First-principles data

Q: What does r2SCAN+SOC give for Ag2 Al1 In1 S2 Se2 (P1)?
A: The hole mass (harmonic mean over directions) is 0.489 m_e.

Q: What does MACE-MPA-0 (machine-learned potential) give for SrZrSeO6 (P312)?
A: The elastic constant C44 is 30.98 GPa, the Poisson's ratio (Hill average) is 0.308, the longitudinal speed of sound in a polycrystal is 5.504 km/s, the transverse speed of sound in a polycrystal is 2.898 km/s and the elastic Debye temperature is 395.0 K.

Task: estimate the LDA result for germanium disulfide (Fdd2) (remark: doubtful: it includes the strain energy of another functional's geometry).
Answer: energy of formation -0.4 eV/atom
In the lab, GeS2 (P21/c) shows a formation enthalpy of -125 kJ/mol (at 298 K, by fluorine bomb calorimetry).

Task: estimate the r2SCAN result for Ba1 Fe1 O3 (Pm-3m).
Answer: lowest optical phonon at the zone centre (negative if imaginary) 63.85 cm⁻¹

Q: What does RPA@r2SCAN give for Ag1 H3 Pd1 (P6_3/mmc) (remark: doubtful: it includes the strain energy of another functional's geometry)?
A: The energy of formation is 0.3 eV/atom.

Task: estimate the rVV10 result for Ag2 I6 Te1 (R-3).
Answer: energy of formation -0.5 eV/atom

Q: What does HSE06+D3(BJ) give for 2H-NbS2 (P63/mmc) (-1.2% biaxial strain in the (0001) plane)?
A: The lowest optical phonon at the zone centre (negative if imaginary) is 45.11 cm⁻¹.

Q: What does HSE06 give for Al3 Ca1 Cu1 Ge2 La2 (Amm2)?
A: The volume is 22 Å³/atom.

Task: estimate the GW (G0W0@HSE06) result for TiAs2O6Cl2 (P-3).
Answer: calculated band gap 6.4 eV

Task: estimate the r2SCAN result for Nb2 Ru1 Ti2 (R-3m).
Answer: volume 16 Å³/atom

Q: What does r2SCAN give for Mg1 Sc1 Si2 (P4/mmm)?
A: The density of states within about 0.2 eV of the Fermi level is 0.458 states/eV per atom, the mean Fermi velocity is 6.620 10⁵ m/s, the Drude plasma energy (mean over directions) is 6.875 eV, the Drude plasma energy (in the basal plane) is 7.284 eV, the Drude plasma energy (along c) is 5.974 eV and the resistivity times mean free path, ρλ (mean over directions) is 9.190 10⁻¹⁶ Ω m².

Q: What does GAM give for Hg3 Pb1 Se4 (P-43m) (remark: doubtful)?
A: The mean electronic relative permittivity is 10.37 and the long-wavelength refractive index (mean over directions) is 3.220.

Task: estimate the PBEsol result for Al1 Cu2 Ga1 S3 Se1 (P1).
Answer: lowest optical phonon at the zone centre (negative if imaginary) 73.52 cm⁻¹

Q: What does PBEsol give for In1 O3 Sb1 (Pna2_1)?
A: The bulk modulus is 30 GPa.

Task: estimate the r2SCAN result for aluminum antimonide (P4_2/mnm) (uniaxial [110] strain of -1%).
Answer: calculated smallest direct gap 1.163 eV
Measurements on unstrained AlSb (F-43m) find a smallest direct gap of 2.2 eV (Gamma-point gap).

Q: What does PET-OMat-S (machine-learned potential) give for Ru1 Ta1 Ti2 (P4/mmm)?
A: The energy of formation is -0.4 eV/atom.

Q: What does LDA give for Mg4 O7 Zn3 (I4/mmm)?
A: The hole mass (harmonic mean over directions) is 0.840 m_e.

Q: What does PBEsol give for Au1 Pt5 (P4/mmm) (remark: without LO-TO splitting)?
A: The top optical phonon is 191 cm-1.

Q: What does r2SCAN+SOC give for BaB2SnO6 (R-3) (-1% biaxial strain in the (0001) plane)?
A: The energy relative to the unstrained cell is 1.548 meV/atom and the mean in-plane stress, positive in tension is -1.904 GPa.

Q: What does LDA give for Ca1 Cs2 F2 H2 (I4/mmm) (under 2 GPa pressure)?
A: The calculated smallest direct gap is 3.113 eV.

Task: estimate the HSE06 result for Ca1 Cd1 F6 Hg1 (Imm2) (using the SrCaHgF6 cell parameters).
Answer: calculated smallest direct gap 4.437 eV

Q: What does r2SCAN give for ZnHfO3 (R-3) (remark: doubtful: two programs disagree under PBEsol)?
A: The energy of formation is -2.8 eV/atom.

Q: What does HSE06 give for Cu2 P1 (Fm-3m)?
A: The volume is 14 Å³/atom.

Q: What does HSE06 give for In1 Pd3 (Pm-3m) (uniaxial [001] strain of +2%)?
A: The volume is 16 Å³/atom.